{"formula": "Cs₂F₆Pb", "sg": "P-3m1", "xc": "r²SCAN+rVV10", "net magnetic moment μ [Bohr magnetons per atom]": 0.0}
{"formula": "Zr3Ta3Si2B2", "sg": "Pm", "xc": "DFT (PBE)", "cell volume per atom [Å³/atom]": 16}
{"formula": "O₆UV₂", "sg": "P-31m", "xc": "r²SCAN+rVV10", "net magnetic moment μ [Bohr magnetons per atom]": 0.4}
{"formula": "BiCoSSe₂", "sg": "Pnma", "xc": "r²SCAN+rVV10", "mass density [g/cc]": 7.26, "cohesive energy E_c [eV atom⁻¹]": 3.58}
{"formula": "PbPt₂Sc₂", "sg": "P4/mbm", "xc": "DFT (r2SCAN)", "elastic shear modulus [GPa]": 42, "elastic modulus [GPa]": 113}
{"formula": "Cr₃F₈", "sg": "P-1", "xc": "hybrid DFT (HSE06)", "formation energy [eV atom⁻¹]": -3.0}
{"formula": "ordered Hf₀.₅Zr₀.₅OS", "sg": "R-3m", "xc": "r²SCAN+rVV10", "mass density [g/cc]": 6.09, "decomposition energy ΔE_d (compound minus competing phases) [meV/atom]": 67, "cohesive energy E_c [eV atom⁻¹]": 6.87}
{"formula": "LiBe5H11", "sg": "P21/c", "xc": "DFT (r2SCAN)", "cell volume per atom [Å³/atom]": 8}
{"formula": "CsCuBr3", "sg": "I4/mmm", "xc": "HSEsol", "net magnetic moment μ [Bohr magnetons per atom]": 0.0}
{"formula": "F₁₁PPb₃", "sg": "Amm2", "xc": "hybrid DFT (HSE06)", "calculated minimum vertical gap between the valence and conduction bands [eV]": 6.38}
{"formula": "4H-BaMnO3", "sg": "P63/mmc", "xc": "r²SCAN+U+rVV10", "largest atom-resolved magnetic moment [μB]": 2.55, "saturation magnetization [T]": 0.00, "energy of the lowest non-ferromagnetic order relative to the ferromagnetic state [meV per magnetic atom]": -60, "experiment": "BaMnO3 (P63cm): ordered moment = 1.31 μB (for Mn, at 1.7 K, by neutron diffraction, on a powder)"}
{"formula": "CsFeS₂", "sg": "I-4m2", "xc": "DFT (PBE)", "mass density [g/cc]": 4.07, "decomposition energy ΔE_d (compound minus competing phases) [meV/atom]": 182, "cohesive energy E_c [eV atom⁻¹]": 3.66, "experiment": "CsFeS2 (Immm): density = 3.64 g/cm³ (X-ray density, X-ray diffraction)"}
{"formula": "BiCaLi", "sg": "P4/nmm", "xc": "DFT (r2SCAN)", "net magnetic moment μ [Bohr magnetons per atom]": 0.0}
{"formula": "AgI₂NaO₆", "sg": "P-3", "xc": "a learned potential, on a structure that the potential relaxed and DFT didn't", "MLIP-relaxed volume (no DFT relaxation) [Å³/atom]": 17.72, "energy of formation ΔE_f from a machine-learned interatomic potential at the geometry optimized with that potential rather than DFT [eV atom⁻¹]": -0.555, "machine-learned force field energy above the hull of competing phases (MLFF-optimised geometry, not optimised by DFT) [meV/atom]": 124}
{"formula": "Ruddlesden-Popper Sr2SnO4", "sg": "I4/mmm", "xc": "HSEsol", "cell volume per atom [Å³/atom]": 14}
{"formula": "SrNiO₃ (strontium nickelate)", "sg": "I4/mcm", "xc": "DFT (r2SCAN)", "cell volume per atom [Å³/atom]": 11}
{"formula": "KIF6", "sg": "Pmn21", "xc": "DFT (r2SCAN)", "formation energy [eV atom⁻¹]": -2.1}
{"formula": "Na3CoF6", "sg": "P-1", "xc": "r²SCAN+U", "calculated minimum vertical gap between the valence and conduction bands [eV]": 2.57}
{"formula": "CsI₂In", "sg": "Amm2", "xc": "evGW0 from PBE", "minimum vertical QP gap in eigenvalue-only self-consistent GW with fixed W (evGW0) [eV]": 4.39}
{"formula": "LiI (lithium iodide)", "sg": "Fm-3m", "xc": "r²SCAN+D4", "net magnetic moment μ [Bohr magnetons per atom]": 0.0}
{"formula": "EuRh3B2", "sg": "P6/mmm", "xc": "DFT (PBE)", "bulk modulus B_0 [GPa]": 193}
{"formula": "Ag₄Cl₅Rb", "sg": "I-4", "xc": "hybrid DFT (HSE06)", "cell volume per atom [Å³/atom]": 31}
{"formula": "Na₄S₂Se₂Si", "sg": "P2₁2₁2", "xc": "DFT (PBE)", "bulk modulus B_0 [GPa]": 13}
{"formula": "GdC2", "sg": "P42/mnm", "xc": "DFT (PBE)", "mass density [g/cc]": 6.26, "decomposition energy ΔE_d (compound minus competing phases) [meV/atom]": 146, "cohesive energy E_c [eV atom⁻¹]": 6.53, "N(E_F) [per eV per atom]": 0.52, "experiment": "GdC2 (I4/mmm): density = 6.9 g/cm³"}